DFT results

We ran rev-vdW-DF2 on β-TeO2 (ε_[001] = +1.6%, uniaxial) and found that its volume is 15.2 Å³ per atom. In the lab, unstrained TeO2 (Pbca) shows a volume of 15.36 Å³/atom (diffraction).